Calculated properties

CsZnAs₃O₆ (R3) | r²SCAN | D_calc 4.228 g/cm³ | avg. NN distance r_NN 1.897 Å | unit-cell edge length a 9.394 Å | c-axis lattice parameter 8.002 Å | average Zn-site bond length (3 nearest neighbors) 1.924 Å
CoPdNi₆ (P6̄m2) | PBEsol | D_calc 9.754 g/cm³ | avg. NN distance r_NN 2.464 Å | unit-cell edge length a 4.998 Å | c-axis lattice parameter 4.072 Å | average Co-site bond length (12 nearest neighbors) 2.496 Å
Nb₃WFe₂ (P4/mmm), (110)-layered antiferromagnetic order | r²SCAN | D_calc 10.32 g/cm³ | avg. NN distance r_NN 2.703 Å
C₁₈H₁₂N₂S₂ (P1̄) | rVV10 | D_calc 1.503 g/cm³ | avg. NN distance r_NN 1.191 Å | unit-cell edge length a 3.791 Å | b 7.498 Å | c-axis lattice parameter 12.79 Å | average S-site bond length (first coordination sphere) 1.681 Å
Hf2Ti3Fe (R-3m) | r²SCAN | D_calc 8.973 g/cm³ | avg. NN distance r_NN 2.614 Å | unit-cell edge length a 5.579 Å | c-axis lattice parameter 11.46 Å | average Ti-site bond length (6 nearest neighbors) 2.692 Å
Rh₂Ni (P3̄m1) | PBEsol | D_calc 11.61 g/cm³ | avg. NN distance r_NN 2.553 Å | unit-cell edge length a 2.634 Å | c-axis lattice parameter 6.295 Å | average Ni-site bond length (12 nearest neighbors) 2.593 Å
Ca₃Hf₂S₇ (I4/mmm) | r²SCAN | D_calc 4.054 g/cm³ | avg. NN distance r_NN 2.575 Å | unit-cell edge length a 4.909 Å | c-axis lattice parameter 23.86 Å | average S-site bond length (2 nearest neighbors) 2.502 Å
Mo11Cr (Cmmm) | r²SCAN | D_calc 9.972 g/cm³ | avg. NN distance r_NN 2.692 Å | unit-cell edge length a 4.431 Å | b 13.28 Å | c-axis lattice parameter 6.269 Å | average Mo-site bond length (first coordination sphere) 2.836 Å
Ir₇Ge₃Si (P6̄m2) | r²SCAN | D_calc 15.75 g/cm³ | avg. NN distance r_NN 2.467 Å | unit-cell edge length a 4.079 Å | c-axis lattice parameter 11.65 Å | average Ir-site bond length (first coordination sphere) 2.765 Å
barium digermanate (C2/m) | r²SCAN | D_calc 6.080 g/cm³ | avg. NN distance r_NN 1.934 Å | unit-cell edge length a 16.38 Å | b 3.847 Å | c-axis lattice parameter 9.556 Å | lattice angle β of the conventional cell 99.30 deg
MgGaAlS3Se (Cc) | HSE06 | D_calc 3.048 g/cm³ | avg. NN distance r_NN 2.288 Å | unit-cell edge length a 10.56 Å | b 7.893 Å | c-axis lattice parameter 7.744 Å | lattice angle β of the conventional cell 90.91 deg
CoPtNi₂Ag₄ (I4mm) | PBEsol | D_calc 11.79 g/cm³ | avg. NN distance r_NN 2.682 Å | unit-cell edge length a 3.795 Å | c-axis lattice parameter 15.71 Å | average Ag-site bond length (first coordination sphere) 2.835 Å
MgCeNi₂P₂ (P3̄m1) | PBEsol | D_calc 6.293 g/cm³ | avg. NN distance r_NN 2.433 Å | unit-cell edge length a 3.900 Å | c-axis lattice parameter 6.887 Å | average Ce-site bond length (14 nearest neighbors) 3.034 Å
Zn₂Cd₃Se₃Te₂ (R3m) | r²SCAN | D_calc 5.549 g/cm³ | avg. NN distance r_NN 2.588 Å | unit-cell edge length a 4.324 Å | c-axis lattice parameter 53.24 Å | average Zn-site bond length (4 nearest neighbors) 2.574 Å
Cs₂Ca₂PAs (Pmma) | HSE06 | D_calc 3.452 g/cm³ | avg. NN distance r_NN 3.189 Å
Lu2Si2Se7 (C2/m) | HSE06 | D_calc 5.242 g/cm³ | avg. NN distance r_NN 2.354 Å | unit-cell edge length a 9.055 Å | b 11.22 Å | c-axis lattice parameter 6.118 Å | lattice angle β of the conventional cell 102.3 deg
V2W4C3N3 (P3m1) | r²SCAN | D_calc 12.85 g/cm³ | avg. NN distance r_NN 2.140 Å | unit-cell edge length a 2.864 Å | c-axis lattice parameter 16.66 Å | average V-site bond length (6 nearest neighbors) 2.142 Å
YAu₂SnAl (P4/nmm) | r²SCAN | D_calc 9.816 g/cm³ | avg. NN distance r_NN 2.756 Å | unit-cell edge length a 4.348 Å | c-axis lattice parameter 11.25 Å | average Sn-site bond length (5 nearest neighbors) 2.714 Å
MnGe4S5 (I4), spins alternating (001) planes | PBEsol | D_calc 4.512 g/cm³ | avg. NN distance r_NN 2.537 Å
CoAl₂SO₈ (Cmmm) | HSE06 | D_calc 4.529 g/cm³ | avg. NN distance r_NN 1.710 Å | unit-cell edge length a 5.864 Å | b 6.229 Å | c-axis lattice parameter 5.479 Å | average S-site bond length (6 nearest neighbors) 1.658 Å
K₂ZnSe₂ (Ibam) | r²SCAN | D_calc 3.405 g/cm³ | avg. NN distance r_NN 2.828 Å | unit-cell edge length a 6.915 Å | b 13.19 Å | c-axis lattice parameter 6.450 Å | average Zn-site bond length (4 nearest neighbors) 2.496 Å; vs measured: a = 6.928 Å (powder XRD, on the paper's own axes)
NbSn (I4/mmm) | r²SCAN | D_calc 7.780 g/cm³ | avg. NN distance r_NN 2.881 Å | unit-cell edge length a 3.464 Å | c-axis lattice parameter 15.05 Å | average Nb-site bond length (13 nearest neighbors) 3.072 Å
TiV₃Si₂C₆ (P3m1) | r²SCAN | D_calc 4.014 g/cm³ | avg. NN distance r_NN 1.918 Å | unit-cell edge length a 3.161 Å | c-axis lattice parameter 15.72 Å | average V-site bond length (4 nearest neighbors) 1.949 Å
Mg₂ZrTiPt₄Bi₄ (I4̄) | r²SCAN | D_calc 11.18 g/cm³ | avg. NN distance r_NN 2.750 Å | unit-cell edge length a 6.440 Å | c-axis lattice parameter 12.92 Å | average Pt-site bond length (8 nearest neighbors) 2.795 Å
mercury(II) sulfide (R3m) | r²SCAN | D_calc 7.376 g/cm³ | avg. NN distance r_NN 2.570 Å | unit-cell edge length a 4.201 Å | c-axis lattice parameter 51.41 Å | average Hg-site bond length (4 nearest neighbors) 2.572 Å; vs measured: HgS (trigonal, red, P3121): density = 8.1 g/cm³ (293 K)
FeCoAl₂ (I4/mmm) | PBEsol | D_calc 6.180 g/cm³ | avg. NN distance r_NN 2.451 Å
BeHgGe₂P₄ (Ama2) | HSE06 | D_calc 5.037 g/cm³ | avg. NN distance r_NN 2.285 Å | unit-cell edge length a 7.675 Å | b 7.689 Å | c-axis lattice parameter 10.70 Å
RbMg4P3 (R-3m) | r²SCAN | D_calc 2.385 g/cm³ | avg. NN distance r_NN 2.639 Å | unit-cell edge length a 4.282 Å | c-axis lattice parameter 36.26 Å | average Mg-site bond length (first coordination sphere) 2.585 Å
RhCu₃Al₃ (R3m) | r²SCAN | D_calc 6.586 g/cm³ | avg. NN distance r_NN 2.528 Å | unit-cell edge length a 2.756 Å | c-axis lattice parameter 43.07 Å | average Rh-site bond length (12 nearest neighbors) 2.663 Å
MgTaCo6 (P4/mmm) | PBEsol | D_calc 9.913 g/cm³ | avg. NN distance r_NN 2.532 Å | unit-cell edge length a 3.639 Å | c-axis lattice parameter 7.069 Å | average Co-site bond length (12 nearest neighbors) 2.549 Å
NbNiCo2 (P4/mmm) | PBEsol | D_calc 9.611 g/cm³ | avg. NN distance r_NN 2.529 Å | unit-cell edge length a 3.643 Å | c-axis lattice parameter 3.509 Å | average Nb-site bond length (12 nearest neighbors) 2.544 Å
Ba₃MoSe₆ (C2/m) | PBEsol | D_calc 5.534 g/cm³ | avg. NN distance r_NN 2.706 Å | unit-cell edge length a 12.35 Å | b 6.644 Å | c-axis lattice parameter 8.329 Å | lattice angle β of the conventional cell 120.5 deg